DFT results

Formula, Space group, expt., Functional, Remark, Result
MgTi3Zn4, Pmmm, -, r²SCAN, -, mean Bader charge (Mg) 1.56 e; mean Bader charge (Ti) 1.07 e; mean Bader charge (Zn) -1.19 e
rhombohedral GeI2 (germanium(II) iodide), "R-3m, rhombohedral", GeI2 (P-3m1): band gap = 2.59 eV (optical measurement), HSE, -, theoretical least direct gap 2.63 eV; theoretical band gap with spin-orbit coupling 2.44 eV; theoretical least direct gap with spin-orbit coupling 2.45 eV
Pd2AgTe, Fm-3m, -, r²SCAN, "metallic, and in good metals electrons carry most of the heat", bulk over shear modulus 5.20; longitudinal sound speed 3.83 km/s; transverse sound speed 1.50 km/s; mean sound speed 1.70 km/s; Debye temperature 195 K; minimum lattice thermal conductivity 0.56 W/(m K)
monoclinic Rb2Ca2Si3O9, "Pc, monoclinic", -, r²SCAN, -, distance to the next valence band 0.00 eV
orthorhombic HfTiB3, "Cmcm, orthorhombic", -, r²SCAN, -, absorption of a small sphere in water (400 to 700 nm) 12 μm²/μm³; absorption of a small sphere in water (700 to 1350 nm) 5.8 μm²/μm³
Pb2ZnPuO8, C2/m, -, r²SCAN, -, hole mass (along b) 1.6 m_e; hole mass (at 3° from c) 3.2 m_e; hole mass (at 3° from the normal to the bc plane) 10 m_e
cubic Zr6Rh7Ga16, "Fm-3m, cubic", -, r²SCAN, -, mean Bader charge (Zr) 1.40 e; mean Bader charge (Rh) -1.17 e; mean Bader charge (Ga) -0.01 e
SnF3, C2/c, -, r²SCAN, -, shear modulus 14.8 GPa; Young's modulus 32.9 GPa; Poisson ratio 0.11; density 4.64 g/cm³; hydrostatic bulk modulus 13.1 GPa; universal anisotropy index 5.5
monoclinic Fe2NbTe3, "P2_1/m, monoclinic", -, r²SCAN+rVV10, -, field gradient Vzz (Nb) -6.39 ×10²¹ V/m²; field gradient's asymmetry (Nb) 0.09; quadrupole coupling size (Nb) 49.5 MHz; highest NQR line (Nb) 8.24 MHz
orthorhombic Sr3In2Ge2, "Immm, orthorhombic", -, r²SCAN, -, mean Bader charge (Sr) 1.35 e; mean Bader charge (In) -0.55 e; mean Bader charge (Ge) -1.47 e
C20H24, R-3, -, HSE, -, theoretical band gap 5.38 eV
La2Ni4SbAs3, P-4m2, -, r²SCAN, -, states at the Fermi level 0.44 per eV per atom
rhombohedral La3Cd2Sb3O14, "R-3m, rhombohedral", -, r²SCAN, -, quadrupole coupling size (Sb) 197 MHz; highest NQR line (Sb) 59.1 MHz
Ir2AuZn8, Cmmm, -, r²SCAN, -, theoretical band gap with spin-orbit coupling 0.00 eV
monoclinic CdBe2F6, "C2/c, monoclinic", -, HSE, -, theoretical band gap 7.34 eV
MgZrTi2, P4mm, -, r²SCAN, -, colour CIELAB (L*) 83; colour CIELAB (a*) 1; colour CIELAB (b*) 2; colour CIELAB (C*) 2
trigonal CsSrBiBr6, "P312, trigonal", -, r²SCAN shifted to the HSE06 gap + SOC, -, onset of direct absorption at 1 per μm 3.29 eV; theoretical onset above band gap 0.03 eV; onset of direct absorption at 10 per μm 3.39 eV; direct absorption at 589 nm 0.00 per μm; efficiency of an ideal solar cell 0.5 μm thick by direct absorption 2.3 %
tetragonal ScPt2In7, "I4/mmm, tetragonal", -, r²SCAN, -, energy of formation -0.53 eV/atom
monoclinic CsCu2TcBr8, "C2/m, monoclinic", -, r²SCAN+U+rVV10, -, mean Bader basin volume (Cs) 40.0 Å³; mean Bader basin volume (Cu) 15.1 Å³; mean Bader basin volume (Tc) 13.9 Å³; mean Bader basin volume (Br) 33.1 Å³
MgNi4Au, F-43m, -, r²SCAN, -, "sizes of spin moments (with spin-orbit coupling, Ni) 0.50 μB; net spin moment (with spin-orbit coupling) 1.79 μB per formula unit"
rhombohedral La3Mn2Sb3O14, "R-3m, rhombohedral", -, r²SCAN+U shifted to the HSE06 gap, -, refractive index at long wavelengths 1.98; electronic permittivity 3.92; refractive index at 589 nm 2.02; birefringence at long wavelengths 0.012; birefringence at 589 nm 0.015; onset of direct absorption at 1 per μm 3.35 eV
LuMoO4, C2/c, -, r²SCAN+U, -, mean electron mass 1.20 m_e
triclinic CaCoC, "P-1, triclinic", -, r²SCAN, -, volume 15.5 Å³/atom
tetragonal Rb2BaNp2O7, "I4/mmm, tetragonal", -, r²SCAN, -, energy of formation -3.00 eV/atom